[PET-OMAD-S (machine-learned potential)] Ge2TiSiN4 in I-4, no. 82 (remark: without LO-TO splitting): ω_max(Γ) = 826 cm⁻¹
[PET-OMat-S (machine-learned potential)] Ir2NiSi6 in I4/mmm, no. 139 (remark: without LO-TO splitting): ω_max(Γ) = 378 cm⁻¹
[PBE+D3(BJ)] InP (indium monophosphide), shear strain of +2.4% between the [110] and [001] directions (remark: without LO-TO splitting): ω_max(Γ) = 301 cm⁻¹; vs experimental value: unstrained InP (zincblende, F-43m): highest zone-centre phonon = 308.2 cm⁻¹ (4.2 K, quoted from earlier work)
[PET-OMAD-S+D3(BJ) (machine-learned potential)] In2Ga2Se3Te in P3m1, no. 156 (remark: without LO-TO splitting): ω_max(Γ) = 263 cm⁻¹
[PET-OMat-S (machine-learned potential)] RuNiAl2 in P4/mmm, no. 123 (remark: without LO-TO splitting): ω_max(Γ) = 379 cm⁻¹
[PBEsol] GaAl2N2As in P3m1, no. 156 (remark: without LO-TO splitting): ω_max(Γ) = 622 cm⁻¹
[r2SCAN] ScCu2GaO4 in P-3m1, no. 164, biaxially strained by +3% in the (0001) plane, cell otherwise fixed (remark: without LO-TO splitting): ω_max(Γ) = 714 cm⁻¹
[PBEsol] NiAs-type nickel bismuthide in P6_3/mmc, no. 194, under uniaxial strain of -2% in the [0001] direction (remark: without LO-TO splitting): ω_max(Γ) = 241 cm⁻¹